[PBE+D3(BJ)] W3MoS6Se2 [P3m1], +3% uniaxial strain along [11-20]: average strain perpendicular to the loading direction = -0.525 %
[DFT (PBE)] tetragonal SrCaMoWO8 [I-4, No. 82], +1% biaxial strain in the (001) plane: unit-cell edge length a = 5.457 Å, lattice parameter c = 11.74 Å, mass per unit volume = 5.089 g/cm³, avg. NN distance r_NN = 1.922 Å, shortest Sr–neighbor distance in the first coordination shell = 2.574 Å, longest Sr bond length in the first coordination shell = 2.646 Å
[r2SCANh] chalcopyrite zinc tin arsenide: calculated band gap = 0.58 eV; vs observed: band gap = 0.65 eV
[DFT (PBE)] cubic zirconium oxide, at 2.5 GPa: effective mass of electrons = 0.81 mₑ
[PBE+U] orthorhombic La4CoZnO8 [Cmmm, No. 65]: total magnetic moment per atom = 0.00 μB/atom
[SevenNet-l3i5 (machine-learned potential)] rhombohedral KBe2BO3F2 [R32, No. 155]: volume per atom = 12.4 Å³/atom; vs observed: volume = 11.78 Å³/atom (diffraction)
[MACE-MPA-0 (machine-learned potential)] orthorhombic Na2ZnGeO4 [Pmm2, No. 25]: volume per atom = 11.0 Å³/atom; vs observed: Na2ZnGeO4 (Pc): volume = 13.26 Å³/atom (diffraction)
[PET-OMat-S (machine-learned potential)] monoclinic Ru3MnO8 [C2/m, No. 12], +3% biaxial strain in the (001) plane: E_strained − E_unstrained = 16.09 meV per atom, direction-averaged in-plane stress σ_ip (positive for tension) = 7.947 GPa